{"compound": "Ti2HfPb3O9", "space_group": "Cmmm, no. 65", "method": "DFT-PBEsol", "volume per atom [Å³ per atom]": 12.7}
{"compound": "MoHfS2Te2", "space_group": "P3m1, no. 156", "system": "(0001) plane strained biaxially by +1.6%", "method": "rev-vdW-DF2", "volume per atom [Å³ per atom]": 23.7}
{"compound": "lead palladium oxide", "space_group": "Imma, no. 74", "system": "uniaxially strained by +1.5% along [001]", "method": "DFT-PBE", "volume per atom [Å³ per atom]": 15.9, "measured": "unstrained PbPdO2 (Imma): volume = 15.05 Å³/atom (diffraction)"}
{"compound": "Cu2CdSnO4", "space_group": "C2/m", "method": "PBE+U+D3(BJ)", "volume per atom [Å³ per atom]": 14.4}
{"compound": "GaAlSc2O6", "space_group": "R3, no. 146", "method": "MACE-MPA-0 (machine-learned potential)", "volume per atom [Å³ per atom]": 10.5}
{"compound": "AgK5Se3", "space_group": "P-62m, no. 189", "system": "(0001) plane strained biaxially by -0.75%", "method": "PET-OMat-S (machine-learned potential)", "volume per atom [Å³ per atom]": 37.2}
{"compound": "PbZrSe4", "space_group": "P-3m1, no. 164", "method": "PBE+D3(BJ)", "volume per atom [Å³ per atom]": 25.5}
{"compound": "Al3InP4", "space_group": "P3m1, no. 156", "system": "(11-20) plane strained biaxially by +1%", "method": "CHGNet 0.3.0 (machine-learned potential)", "volume per atom [Å³ per atom]": 22.0}
{"compound": "NbHfSr2O6", "space_group": "P4/mmm, no. 123", "system": "at a pressure of 3 GPa", "method": "r²SCAN+D3(BJ)-ATM", "volume per atom [Å³ per atom]": 13.3}
{"compound": "AlYIn2N4", "space_group": "P3m1, no. 156", "method": "PET-MAD-S 1.6 (machine-learned potential)", "volume per atom [Å³ per atom]": 14.9}
{"compound": "AlMn2Sb", "space_group": "P21, no. 4", "system": "(100) plane strained biaxially by -1.6%", "method": "PET-OMat-S (machine-learned potential)", "volume per atom [Å³ per atom]": 15.3}
{"compound": "KScO2", "space_group": "R-3m", "system": "+3% uniaxial strain along [1-100]", "method": "PET-MAD-S 1.6 (machine-learned potential)", "volume per atom [Å³ per atom]": 13.9}
{"compound": "Zn6SeS2Te3", "space_group": "P31m", "system": "-1.6% biaxial strain in the (0001) plane", "method": "Stillinger-Weber (force field)", "volume per atom [Å³ per atom]": 24.3}
{"compound": "In3Ni2", "space_group": "P-3m1, no. 164", "method": "DFT-PBE", "volume per atom [Å³ per atom]": 18.3, "measured": "volume = 17.65 Å³/atom (diffraction)"}
{"compound": "YLu2ScO6", "space_group": "R3", "method": "DFT-r2SCAN", "volume per atom [Å³ per atom]": 14.3}
{"compound": "InScSi2O7", "space_group": "C2, no. 5", "method": "DFT-r2SCAN", "volume per atom [Å³ per atom]": 11.8}